Calculated properties

formula; symmetry; system; theory; volume per atom [Å3/atom]; experiment
TaGaSeCl₄; C2; -; vdW-DF2; 30; -
Ti₄IrZn; P4/mmm; -; MS0; 16; -
SrMg₂P₂; P3̄m1; -; PET-MAD-S 1.6+D3(BJ) (machine-learned potential); 23; -
Ag₄Cd₂Si₂Se₇S; Pm; -; DFT (PBEsol); 24; -
K2PbBr4; C2/m; -; PET-MAD-S 1.6 (machine-learned potential); 36; -
CaPdAg4; F-43m; +1% biaxial strain in the (111) plane; SCAN+rVV10; 19; -
TiCoAgCu; P4mm; under 6 GPa; r²SCAN+rVV10; 13; -
AgInSn; Amm2; -; r2SCAN meta-GGA; 23; -
Zn₅SeTe₄; I4̄; -; r²SCAN+rVV10; 27; -
Cd₃Hg₂SeTe₄; R3m; -0.8% isotropic strain within the (101̄0) plane; HSE06 hybrid DFT; 34; -
HfIrCu; Cmcm; -; r²SCAN+D3(BJ)-ATM; 16; -
Ge3Si2C; P3m1; +2.4% biaxial strain in the (11-20) plane; SG4; 19; -
Hf₂RhAu₃; P4mm; under uniaxial strain of -1% in the [110] direction; TM; 17; -
Sn₂Cd₂SeTe₃; Pm; -; SevenNet-0 (machine-learned potential); 34; -
SnSi₇; R3; +4.5% isotropic strain within the (0001) plane; MS2; 21; -
Ba₄Se₃Te; I4/mmm; under uniaxial strain of +1% in the [110] direction; DFT (PBEsol); 37; -
HfZr2S2Se4; P3m1; -; MACE-MPA-0+D3(BJ) (machine-learned potential); 23; -
Ba₂CrSbO₆; Fm3̄m; +1.5% isotropic strain within the (111) plane; r2SCAN meta-GGA; 13; -
ZnGeP2; C222; -; vdW-DF3-opt2; 20; ZnGeP2 (I-42d): volume = 20.05 Å³/atom (diffraction)
CaIr₂SiSn; I4mm; -; LAK; 20; -
Sc₂Zr₂Au; I4/mmm; -; rev-vdW-DF2; 21; -
Sc₂HfCu₂; P3̄m1; -; HSE06 hybrid DFT; 20; -
TaPtCuZn; F4̄3m; -; DFT (PBEsol); 14; -
2H-NbSe2; P63/mmc; +3% biaxial strain in the (0001) plane; r²SCAN+rVV10; 24; unstrained NbSe2 (P63/mmc): volume = 21.44 Å³/atom (diffraction)